Calculated properties

Task: estimate the PBEsol result for Y2O2Se (I4/mmm, tetragonal).
Answer: theoretical density 5.591 g/cm3, average nearest-neighbor distance 2.414 Å, a 3.789 Å, c-axis lattice parameter 11.95 Å and ⟨d⟩ from the Y site to its 4 NNs 2.201 Å

Q: What does PBE+rVV10L give for Cr3GaB4 (Pmmm, orthorhombic) (+3.6% equibiaxial strain in (001))?
A: The DOS near EF (about ±0.2 eV) is 0.615 states/eV per atom, the E_strain is 33.26 meV/atom and the average in-plane normal stress (+ tensile, − compressive) is 16.10 GPa.

Task: estimate the PBEsol result for Ni2CuSn (Ama2) (+1.2% biaxial strain in the (001) plane).
Answer: V/N 13 Å^3/atom
Experiment gives unstrained Ni2CuSn (Fm-3m) a volume of 13.05 Å³/atom (diffraction).

Q: What does SevenNet-0 (machine-learned potential) give for MgCd2CoO4 (P3m1, trigonal) (remark: not the ground state)?
A: The C44 is 18.27 GPa, the Hill-averaged Poisson ratio is 0.393, the speed of sound (longitudinal, polycrystalline) is 4.878 km/s, the vt (polycrystal) is 2.047 km/s and the Debye temperature (elastic) is 282.3 K.